Calculated properties

## Co4CrFe3 (Fmm2, no. 42)
PET-OMat-S (machine-learned potential) results
enthalpy of formation: 0.04 eV/atom

## InAl4P4As (Imm2)
PBEsol results
enthalpy of formation: -0.47 eV/atom

## double perovskite CoMoO6Sr2 (I4/m, no. 87)
PBEsol results
enthalpy of formation: -2.34 eV/atom
experiment: formation enthalpy = -2423 kJ/mol, or -2.511 eV/atom (powder, 298.15 K, drop solution calorimetry)

## Y2NiZnO6 (R-3)
PBEsol results
enthalpy of formation: -2.33 eV/atom

## Ir4Co5 (I4/mmm)
PET-OMat-S (machine-learned potential) results
enthalpy of formation: 0.03 eV/atom

## NiPt3Si4 (Pm, no. 6)
PBEsol results
enthalpy of formation: -0.70 eV/atom

## Mg2Cd4Se3S2Te (Cm)
MS0 results
remark: doubtful: it includes the strain energy of another functional's geometry
enthalpy of formation: -0.84 eV/atom

## Ba2InSe4 (P21/m, no. 11)
HSE06 results
remark: doubtful: it includes the strain energy of another functional's geometry
enthalpy of formation: -1.54 eV/atom

## IrTa (I41/amd, no. 141)
LDA results
remark: doubtful: it includes the strain energy of another functional's geometry
enthalpy of formation: -0.50 eV/atom

## AgBHg2Se4 (I-4, no. 82)
PBEsol results
enthalpy of formation: -0.12 eV/atom

## AlGaIn8P4Sb6 (C2, no. 5)
PBEsol results
remark: doubtful: it relaxed to a cell whose proportions differ from the given one's by over 8%
enthalpy of formation: -0.10 eV/atom

## HfN4Ti2Zr (R-3m, no. 166)
r2SCAN results
enthalpy of formation: -1.89 eV/atom

## Ag3CuIn (Pnma, no. 62)
r2SCAN+D3(BJ)-ATM results
remark: doubtful: it includes the strain energy of another functional's geometry
enthalpy of formation: 0.01 eV/atom

## HgLi2Se4Si (I-42m, no. 121)
optB86b-vdW results
remark: doubtful: it includes the strain energy of another functional's geometry
enthalpy of formation: -0.70 eV/atom

## Cl5Cs2Tl3 (C2/m, no. 12)
PBEsol results
enthalpy of formation: -1.38 eV/atom

## Ga2LaSr (P21/m, no. 11)
r2SCAN+SOC results
remark: doubtful: it includes the strain energy of another functional's geometry
enthalpy of formation: -0.60 eV/atom

## SnSeS (Pc)
rev-vdW-DF2 results
enthalpy of formation: -0.33 eV/atom

## AsHfSbZr (P-3m1, no. 164)
r2SCAN results
enthalpy of formation: -1.04 eV/atom

## AlGa7B16 (P6/mmm)
PBEsol results
enthalpy of formation: 0.29 eV/atom

## GeMgO8Si2Zn (Cm, no. 8)
r2SCAN+D3(BJ) results
remark: doubtful: it includes the strain energy of another functional's geometry
enthalpy of formation: -2.43 eV/atom

## LiCaGaF6 (P312)
PBEsol+D3(BJ) results
remark: doubtful: it includes the strain energy of another functional's geometry
enthalpy of formation: -3.18 eV/atom

## Al2As4In3Sb (Cm, no. 8)
r2SCAN results
enthalpy of formation: -0.42 eV/atom

## LiScI4 (C2/m)
MS2 results
remark: doubtful: it includes the strain energy of another functional's geometry
enthalpy of formation: -1.45 eV/atom

## Cu4LiZn4 (I4/mmm, no. 139)
r2SCAN+SOC results
enthalpy of formation: -0.10 eV/atom